Simulation summary

cadmium oxide (space group P3221, trigonal), fixed HgO cell by rev-vdW-DF2 (remark: doubtful: a control may not isolate what it is meant to, or may not be quite as described) => second-order elastic constant C44 23.55 GPa
SbO2IF8 (space group P21/c, monoclinic), under 2 GPa by r2SCAN+D3(BJ) => atomic volume 12 Å³/atom [experiment: SbO2IF8 (P21/c) at ambient pressure: volume = 14.60 Å³/atom (diffraction)]
CoCu (space group Pm-3m, cubic) by PBEsol => D_calc 9.362 g/cm^3, mean nearest-neighbour distance 2.416 Å, cell parameter a 2.790 Å, average nearest-neighbor distance at the 8-coordinate Cu site 2.416 Å
Ga3B3P2Sb4 (space group Cm, monoclinic) by PET-OMAD-S (machine-learned potential) => shear modulus (VRH average) 52.33 GPa, Hill-averaged Young's modulus 129.3 GPa, ν (Hill average) 0.235, calculated Vickers hardness (empirical relation) 7.902 GPa, longitudinal wave velocity of the polycrystalline aggregate 5.220 km s⁻¹, transverse wave speed cT in a polycrystalline solid 3.071 km s⁻¹
K2TeI2Br2 (space group Amm2, orthorhombic) by PBEsol => ΔHf -1.1 eV atom⁻¹
RbAsS3 (space group Immm, orthorhombic) by PET-MAD-S 1.6 (machine-learned potential) (remark: without LO-TO splitting) => highest phonon wavenumber at q = 0 (without LO–TO splitting) 489 cm-1
SrPbPCl (space group Pmm2, orthorhombic) by HSE06 => computed band gap 1.0 eV
Zr2TiS2Se4 (space group P3m1, trigonal) by r2SCAN+D3(BJ) => cell parameter a 3.672 Å, lattice parameter c 18.03 Å, D_calc 4.813 g/cm^3, mean nearest-neighbour distance 2.602 Å, minimum first-shell coordination distance d_min of S 2.563 Å, longest S bond length in the first coordination shell 2.564 Å